chalcopyrite AgGaTe2: theory against experiment

Lattice constant c: calculated: BEEF-vdW 12.36 Å; DFT (LDA) 12.03 Å; DFT-HSE06 12.14 Å; DFT-PBEsol 12.14 Å; optB86b-vdW 12.17 Å; B3LYP 12.37 Å; PBE0 12.13 Å; HSEsol 12.02 Å; DFT-r2SCAN 12.14 Å; DFT-PBE 12.33 Å; r2SCAN+D3 12.05 Å; rVV10 12.36 Å; HSE06+D3 11.91 Å; BLYP 12.64 Å | measured: 11.95 Å (chalcopyrite, 298 K); 11.96 Å (chalcopyrite, 298 K)
Formation energy: calculated: DFT-HSE06 -0.403 eV/atom; r2SCAN+D3 -0.307 eV/atom; BEEF-vdW -0.281 eV/atom; the RPA on formation and cohesion (on PBEsol's orbitals) -0.33 eV/atom; DFT (LDA) -0.209 eV/atom; rev-vdW-DF2 -0.219 eV/atom; DFT-PBEsol -0.227 eV/atom; DFT-r2SCAN -0.341 eV/atom; PBE0 -0.415 eV/atom; RPBE -0.314 eV/atom; r2SCANh -0.386 eV/atom; optB88-vdW -0.24 eV/atom; DFT-PBE -0.286 eV/atom; B3LYP -0.438 eV/atom | measured: -140.2 kJ/mol, or -0.3633 eV/atom (formation enthalpy); -119.6 kJ/mol, or -0.3099 eV/atom (formation enthalpy, 298 K, EMF)
Volume: calculated: TPSSh 30.9 Å³/atom; vdW-DF2 35.05 Å³/atom; DFT-HSE06 30.85 Å³/atom; PET-OMat-S (machine-learned potential) 31.73 Å³/atom; DFT-PBE 31.63 Å³/atom; DFT-PBEsol 29.82 Å³/atom; MACE-MPA-0 (machine-learned potential) 31.77 Å³/atom; DFT (LDA) 28.96 Å³/atom; r2SCAN-L 31.13 Å³/atom; PBEsol+D3 29.29 Å³/atom; PBE0 30.81 Å³/atom; DFT-r2SCAN 30.69 Å³/atom; rev-vdW-DF2 30.93 Å³/atom; MS0 30.03 Å³/atom | measured: 29.51 Å³/atom (diffraction)